Computed values

We ran HSE on AgAlSeTe [Cc] and found that its mass per unit volume is 5.116 g/cm3, its mean nearest-neighbor separation is 2.532 angstrom, its a-axis length is 8.765 angstrom, its lattice parameter b is 8.772 angstrom, its c-axis length is 7.133 angstrom and its conventional unit cell angle β is 126.1 °.
We ran GGA-PBEsol on K2RbNbO4 [I-4] and found that its mass per unit volume is 3.002 g/cm3, its mean nearest-neighbor separation is 2.167 angstrom, its a-axis length is 5.660 angstrom, its c-axis length is 11.07 angstrom and its ⟨d⟩ from the Rb site to its 4 NNs is 2.733 angstrom.
We ran r²SCAN on MgScAlO4 [R3m, #160] and found that its mass per unit volume is 3.531 g/cm3, its mean nearest-neighbor separation is 1.926 angstrom, its a-axis length is 3.244 angstrom, its c-axis length is 24.81 angstrom and its ⟨d⟩ from the Sc site to its 6 NNs is 2.136 angstrom.
We ran HSE on TlMgZnBO3Br2 [R3] and found that its mass per unit volume is 4.009 g/cm3, its mean nearest-neighbor separation is 1.967 angstrom, its a-axis length is 4.977 angstrom, its c-axis length is 29.70 angstrom and its ⟨d⟩ from the Tl site to its 6 NNs is 3.372 angstrom.
We ran r²SCAN on rock salt AlN (-0.5% biaxial strain in the (001) plane) and found that its mass per unit volume is 4.174 g/cm3, its mean nearest-neighbor separation is 2.007 angstrom, its minimum first-shell coordination distance d_min of N is 2.007 angstrom, its maximum distance from N to its first-shell neighbors is 2.025 angstrom and its strain component in the direction normal to (001) is 0.383 %. Measurements on unstrained AlN (P63mc) find a density of 3.257 g/cm³.
When Cu2Sn2As3Sb [C2, #5] is calculated with GGA-PBEsol, the mass per unit volume is 5.974 g/cm3, the mean nearest-neighbor separation is 2.433 angstrom, the a-axis length is 12.91 angstrom, the lattice parameter b is 5.846 angstrom, the c-axis length is 5.759 angstrom and the conventional unit cell angle β is 114.6 °.
We ran HSE on RbBaP [P63/mmc] and found that its mass per unit volume is 4.284 g/cm3, its mean nearest-neighbor separation is 3.361 angstrom, its a-axis length is 5.648 angstrom, its c-axis length is 7.120 angstrom and its ⟨d⟩ from the P site to its 11 NNs is 3.563 angstrom.
We ran r²SCAN on Y2HfTi3Ir4 [C222, #21] and found that its mass per unit volume is 10.63 g/cm3, its mean nearest-neighbor separation is 2.683 angstrom, its a-axis length is 6.056 angstrom, its lattice parameter b is 10.79 angstrom, its c-axis length is 6.066 angstrom and its avg. distance from Ti to its 4 NNs is 2.557 angstrom.
We ran GGA-PBEsol on YTiGe [P4/nmm, #129] and found that its mass per unit volume is 5.695 g/cm3, its mean nearest-neighbor separation is 2.795 angstrom, its a-axis length is 4.012 angstrom, its c-axis length is 7.587 angstrom and its ⟨d⟩ from the Ti site to its 8 NNs is 2.780 angstrom. When it is measured, a = 4.049, c = 7.63 Å (diffraction).
When Ba2AuIn3 [Cm] is calculated with r²SCAN, the mass per unit volume is 7.258 g/cm3, the mean nearest-neighbor separation is 3.126 angstrom, the a-axis length is 11.93 angstrom, the lattice parameter b is 5.061 angstrom, the c-axis length is 8.395 angstrom and the conventional unit cell angle β is 132.5 °.
We ran HSE on TlNaCdSnS4 [I-4, #82] and found that its mass per unit volume is 4.438 g/cm3, its mean nearest-neighbor separation is 2.569 angstrom, its a-axis length is 6.983 angstrom, its c-axis length is 9.004 angstrom and its ⟨d⟩ from the Tl site to its 4 NNs is 3.211 angstrom.
When Sc2S [P-3m1, #164] is calculated with r²SCAN, the mass per unit volume is 3.246 g/cm3, the mean nearest-neighbor separation is 2.563 angstrom, the a-axis length is 3.542 angstrom, the c-axis length is 5.743 angstrom and the ⟨d⟩ from the S site to its 6 NNs is 2.563 angstrom.
We ran GGA-PBEsol on ZrTiMoN3 [Imm2, #44] and found that its mass per unit volume is 7.447 g/cm3, its mean nearest-neighbor separation is 2.130 angstrom, its a-axis length is 3.043 angstrom, its lattice parameter b is 4.369 angstrom, its c-axis length is 9.294 angstrom and its ⟨d⟩ from the Mo site to its 6 NNs is 2.197 angstrom.
When CaMgAg [I4mm, #107] is calculated with r²SCAN, the mass per unit volume is 3.913 g/cm3, the mean nearest-neighbor separation is 2.975 angstrom, the a-axis length is 3.577 angstrom, the c-axis length is 11.42 angstrom and the ⟨d⟩ from the Ag site to its 12 NNs is 3.216 angstrom.
We ran r²SCAN on AlSb [P63/mmc] and found that its mass per unit volume is 5.288 g/cm3, its mean nearest-neighbor separation is 2.862 angstrom, its a-axis length is 4.138 angstrom, its c-axis length is 6.299 angstrom and its shortest interatomic distance involving Al is 2.862 angstrom. When AlSb (F-43m) is measured, the density is 4.26 g/cm³ (300 K).
We ran r²SCAN on Sr2Pt2In [Immm, #71] and found that its mass per unit volume is 8.956 g/cm3, its mean nearest-neighbor separation is 2.951 angstrom, its a-axis length is 4.521 angstrom, its lattice parameter b is 5.941 angstrom, its c-axis length is 9.391 angstrom and its ⟨d⟩ from the In site to its 4 NNs is 2.756 angstrom.
When LaSi3 [Pmmn, #59] is calculated with r²SCAN, the mass per unit volume is 4.714 g/cm3, the mean nearest-neighbor separation is 2.647 angstrom, the a-axis length is 4.550 angstrom, the lattice parameter b is 6.021 angstrom, the c-axis length is 5.739 angstrom and the Si-site bond distance averaged over the first neighbor shell is 2.839 angstrom.
We ran r²SCAN on CdZn2STeSe [C2] and found that its mass per unit volume is 5.252 g/cm3, its mean nearest-neighbor separation is 2.480 angstrom, its a-axis length is 5.863 angstrom, its lattice parameter b is 17.72 angstrom, its c-axis length is 5.866 angstrom and its conventional unit cell angle β is 90.66 °.
We ran r²SCAN on BaIn2O4 [I41/amd, #141] and found that its mass per unit volume is 6.362 g/cm3, its mean nearest-neighbor separation is 2.257 angstrom, its a-axis length is 6.827 angstrom, its c-axis length is 9.652 angstrom and its ⟨d⟩ from the In site to its 4 NNs is 2.224 angstrom.
When Hg2Cu3S5 [R3m, #160] is calculated with r²SCAN, the mass per unit volume is 6.185 g/cm3, the mean nearest-neighbor separation is 2.293 angstrom, the a-axis length is 3.784 angstrom, the c-axis length is 48.85 angstrom and the ⟨d⟩ from the Cu site to its 4 NNs is 2.276 angstrom.
When TaCrC [P3m1, #156] is calculated with r²SCAN, the mass per unit volume is 11.51 g/cm3, the a-axis length is 3.000 angstrom, the c-axis length is 4.535 angstrom and the ⟨d⟩ from the Ta site to its 3 NNs is 2.164 angstrom.
We ran HSE on CsKPtH2 [R3m, #160] and found that its mass per unit volume is 4.165 g/cm3, its mean nearest-neighbor separation is 2.151 angstrom, its a-axis length is 5.336 angstrom, its c-axis length is 17.91 angstrom and its ⟨d⟩ from the K site to its 7 NNs is 3.187 angstrom.
When MgAg2SiTe4 [I-4, #82] is calculated with r²SCAN, the mass per unit volume is 5.166 g/cm3, the mean nearest-neighbor separation is 2.635 angstrom, the a-axis length is 6.380 angstrom, the c-axis length is 12.30 angstrom and the Te-site bond distance averaged over the first neighbor shell is 2.537 angstrom.
When SrCaRu4P4 [Cmmm, #65] is calculated with GGA-PBEsol, the mass per unit volume is 6.593 g/cm3, the mean nearest-neighbor separation is 2.488 angstrom, the a-axis length is 5.710 angstrom, the lattice parameter b is 10.12 angstrom, the c-axis length is 5.714 angstrom and the avg. distance from Sr to its 16 NNs is 3.211 angstrom.
We ran r²SCAN on Au3PtGa4 [P4/mmm, #123] and found that its mass per unit volume is 13.29 g/cm3, its mean nearest-neighbor separation is 2.760 angstrom, its a-axis length is 3.436 angstrom and its Au-site bond distance averaged over the first neighbor shell is 2.953 angstrom.
When In3Ga2P2Bi3 [C2, #5] is calculated with r²SCAN, the mass per unit volume is 6.435 g/cm3, the mean nearest-neighbor separation is 2.544 angstrom, the a-axis length is 13.89 angstrom, the lattice parameter b is 6.260 angstrom, the c-axis length is 9.771 angstrom and the conventional unit cell angle β is 134.6 °.
When BaSrAuO2I [C2/m] is calculated with r²SCAN, the mass per unit volume is 5.998 g/cm3, the mean nearest-neighbor separation is 2.421 angstrom, the a-axis length is 20.68 angstrom, the lattice parameter b is 4.241 angstrom, the c-axis length is 7.390 angstrom and the conventional unit cell angle β is 96.96 °.
We ran r²SCAN on HgCdTe2 [Cm] and found that its mass per unit volume is 6.669 g/cm3, its mean nearest-neighbor separation is 2.840 angstrom, its a-axis length is 15.40 angstrom, its lattice parameter b is 4.648 angstrom, its c-axis length is 8.031 angstrom and its conventional unit cell angle β is 100.1 °.
When Rb2InBiI6 [R3, #146] (at 3 GPa) is calculated with GGA-PBEsol, the mass per unit volume is 5.461 g/cm3, the mean nearest-neighbor separation is 3.112 angstrom, the minimum first-shell coordination distance d_min of I is 2.984 angstrom, the maximum distance from I to its first-shell neighbors is 3.159 angstrom and the volume change is -17.82 %.
When Li3SO4F [P-43m, #215] is calculated with HSE, the mass per unit volume is 2.465 g/cm3, the mean nearest-neighbor separation is 1.788 angstrom, the a-axis length is 4.506 angstrom and the avg. distance from Li to its 6 NNs is 2.191 angstrom.
We ran r²SCAN on Zr2SiGeO8 [I-4m2] and found that its mass per unit volume is 5.003 g/cm3, its mean nearest-neighbor separation is 1.758 angstrom, its a-axis length is 6.673 angstrom, its c-axis length is 6.128 angstrom and its Zr-site bond distance averaged over the first neighbor shell is 2.175 angstrom.
We ran r²SCAN on Cd2Hg2SSe3 [Pm, #6] and found that its mass per unit volume is 6.562 g/cm3, its mean nearest-neighbor separation is 2.608 angstrom, its a-axis length is 7.041 angstrom, its lattice parameter b is 4.315 angstrom, its c-axis length is 7.454 angstrom and its conventional unit cell angle β is 90.04 °.